C12H10Cl2N2O6 (P-1): theory against experiment

Volume
- calculated, r²SCAN+rVV10: 9.56 Å³/atom
- experiment: 9.96 Å³/atom (90 K, diffraction)